r²SCAN run on F6Pb2Zn (#139), at the lattice parameters of Ba2ZnF6 finished: calculated VBM–CBM gap = 3.85 eV
HSE run on CdF6Sr2 (#64) finished: calculated VBM–CBM gap = 6.72 eV
GAM run on As8InPbSi2Zn4 (#38), uniaxial strain ε = +2% along [010] finished: calculated VBM–CBM gap = 0.00 eV
HSE06+D3 run on Ne (#229), (001) in-plane biaxial strain of +3%, no out-of-plane cell relaxation finished: calculated VBM–CBM gap = 14.58 eV; vs lab value: unstrained Ne (solid, Fm-3m): band gap 21.69 eV (0 K)
r²SCAN+D3(BJ) run on α-CO (P213), -1.2% uniaxial strain along [001] (remark: doubtful: the cells may differ in a second way, such as a distortion that only some of them made, so their differences needn't come from the stated change) finished: calculated VBM–CBM gap = 6.39 eV
HSE run on SnGe7 (P-4m2) finished: calculated VBM–CBM gap = 0.32 eV; vs lab value: SnGe7 (alloy, Fd-3m): band gap 0.46 eV (film, 295 K, photoluminescence peak)
HSE run on AgSbS2 (Pnma), at 3 GPa finished: calculated VBM–CBM gap = 2.11 eV; vs lab value: AgSbS2 (phase not stated) at ambient pressure: band gap 1.72 eV
HSE run on CdKO2Rb (#107), (001) in-plane biaxial strain of +3%, no out-of-plane cell relaxation finished: calculated VBM–CBM gap = 2.95 eV
HSE run on CuIr3N (#221) finished: calculated VBM–CBM gap = 0.00 eV
vdW-DF-cx run on Br2HfI2 (#65), at the lattice parameters of PtBr2I2 finished: calculated VBM–CBM gap = 0.75 eV
HSE run on VSiO2 (R-3m) finished: calculated VBM–CBM gap = 0.00 eV
GGA-PBEsol run on Co5Ni (Cmmm), +1.6% uniaxial strain along [100] finished: calculated VBM–CBM gap = 0.00 eV
r²SCAN+D3(BJ) run on TaTi3Se6Te2 (P-6m2), on the lattice of TaMo3Se6Te2 finished: calculated VBM–CBM gap = 0.00 eV
GGA-PBEsol run on As2Bi3Ga3In2 (#44), +0.75% equibiaxial strain in (001) finished: calculated VBM–CBM gap = 0.00 eV
HSE run on InS (#58) finished: calculated VBM–CBM gap = 2.22 eV; vs lab value: band gap 2.07 eV (orthorhombic, 4.2 K)
HSEsol run on Hf2Se (#194) finished: calculated VBM–CBM gap = 0.00 eV
HSE12s run on ordered Cd0.5Hg0.5VO3 (#1), P1 atomic arrangement with 50% mixed pairs finished: calculated VBM–CBM gap = 2.59 eV
HSE run on CdPbSnTe3 (#44) finished: calculated VBM–CBM gap = 0.00 eV
SG4 run on ordered LuSc3Sb0.5As3.5 (#44), uniaxially strained by +2% along [010], zero transverse strain finished: calculated VBM–CBM gap = 0.00 eV
LDA run on In4AlN3As2 (Cm), +2% uniaxial strain along [010], other dimensions held finished: calculated VBM–CBM gap = 0.00 eV
HSEsol run on Ge3Se5Sn3Te (#12) finished: calculated VBM–CBM gap = 0.00 eV
evGW@r²SCAN run on S2Se2Te2W3 (#156) finished: calculated VBM–CBM gap = 1.14 eV
WC run on CoSiTi (#62), uniaxial strain ε = -1% along [100] finished: calculated VBM–CBM gap = 0.00 eV
SOGGA11-X run on Ca6HfS8 (Fm-3m), -3% uniaxial strain along [111] finished: calculated VBM–CBM gap = 4.94 eV
LDA run on MnSc2Zn (#65), magnetic moments in a 120° spiral finished: calculated VBM–CBM gap = 0.00 eV
PBEsol+DMFT run on Mo2Ta (#227) finished: calculated VBM–CBM gap = 0.00 eV
HSE run on ordered MnAl0.5Ga0.5Ge (#74), spin-restricted finished: calculated VBM–CBM gap = 0.00 eV
HSE run on Br6HfRu (#162) finished: calculated VBM–CBM gap = 2.73 eV
HSE run on Cs2RbTaS2Se2 (Fmm2) finished: calculated VBM–CBM gap = 3.35 eV
LDA run on AsCaCu (#194) finished: calculated VBM–CBM gap = 0.00 eV
HSE run on BiSc (#166), at the lattice parameters of AmBi finished: calculated VBM–CBM gap = 0.00 eV
HSE run on V5CuC2 (Immm) finished: calculated VBM–CBM gap = 0.00 eV